First-principles data

crystal, space group, system, experimental value, theory, remark, E_vac − E_VBM [eV]
BiI6Sb, R3, "two-dimensional (2D) nanosheet, 2 layers thick", -, PBE+D3(BJ), -, 6.13
Sn2SSe3, Pc, "sheet, 2 layers", -, LDA, doubtful, 6.21
HfSSe, P3m1, "sheet, 1 layer", -, PBE+rVV10L, -, 5.75
rhombohedral In2O3(0001) surface, -, 7.2 Å thick film, In2O3 (Ia-3): ionisation energy = 8.15 eV, PBE, -, 6.52
HfNNbO3(100) surface, P2_1, 14.9 Å thick film, -, PBEsol, -, 7.02
1T-HfS2, -, "two-dimensional (2D) nanosheet, 2 layers thick", -, optB88-vdW, -, 6.72
MgO3Si(001) surface, C2/m, 22.2 Å thick film, -, PBE, -, 6.02
W2MoS3Se3, Cm, "sheet, 2 layers", -, PBE+D3(BJ), doubtful, 5.34
MgZnO2, Cm, "(010) surface, 4.9 Å film", -, r2SCAN, -, 5.76
polar orthorhombic O2Zr(100) surface, -, 13.3 Å thick film, -, PBEsol, -, 7.24
As2Co2Sr(101) surface, I4/mmm, 3.8 Å thick film, -, PBE, -, 4.37
HfO4Zr(010) surface, Pmmn, 7.1 Å thick film, -, PBE0@PBE, -, 7.26
Cl4Th(110) surface, I4_1/amd, 14.9 Å thick film, -, HSE03, -, 8.98
O3Rh2(0001) surface, R-3c, 6.9 Å thick film, -, PBEsol, -, 4.88
PtS2, P-3m1, "two-dimensional (2D) nanosheet, 2 layers thick", -, HSEsol, -, 6.00
hexagonal LiO(11-20) surface, -, 7.9 Å thick film, -, LDA, -, 4.83
Bi2S3Sb2Te3, Cm, "two-dimensional (2D) nanosheet, 1 ML", -, PBE+D3(BJ), -, 5.44
AlAs2Ga(11-20) surface, P3m1, 12.0 Å thick film, -, PBEsol, -, 5.23
BInPSb(11-20) surface, P3m1, 5.8 Å thick film, -, WC, -, 4.81
orthorhombic Sb2Se3, Pnma, "sheet, 1 layer", "Sb2Se3 (orthorhombic, Pbnm setting, Pnma): ionisation energy = 5.13 eV ((100) face, XPS valence band edge and secondary electron cut-off)", LDA, -, 5.45
AlN2Sc(010) surface, C2/m, 4.5 Å thick film, -, PBEsol, -, 3.84
AlO4Ta(001) surface, C2/m, 12.4 Å thick film, -, WC, -, 6.90
MoTe2, -, two-dimensional (2D) nanosheet, -, PBEsol, -, 4.94
S2W, P6_3/mmc, "two-dimensional (2D) nanosheet, 1 ML", "S2W (R3m): ionisation energy = 5.74 eV (film, 1 layer)", vdW-DF, -, 5.93
Se2Zr, -, two-dimensional (2D) nanosheet, -, PBE+rVV10L, -, 6.30
hexagonal GaTe, P6_3/mmc, "two-dimensional (2D) nanosheet, 3 layers thick", GaTe (C2/m): ionisation energy = 4.95 eV, rev-vdW-DF2, -, 4.94
rutile-type O2Si(001) surface, -, 9.4 Å thick film, O2Si (amorphous): ionisation energy = 9.4 eV, PBEsol+D3, -, 6.55
O5Ta2(010) surface, Cmmm, 13.0 Å thick film, -, PBEsol, -, 5.64
AlN3Sc2(010) surface, C2/c, 9.3 Å thick film, -, PBEsol, -, 4.06
SeTeW, P-3m1, "two-dimensional (2D) nanosheet, 2 layers thick", -, PBE, -, 5.07
chalcopyrite CuInSe2(110) surface, I-42d, 6.1 Å thick film, "CuInSe2 (I-42d): ionisation energy = 5.65 eV (single crystal, (011) face, photoelectron spectroscopy)", HSE06, -, 5.78
InN2Sc(110) surface, P4/mmm, 9.1 Å thick film, -, r2SCAN, -, 3.88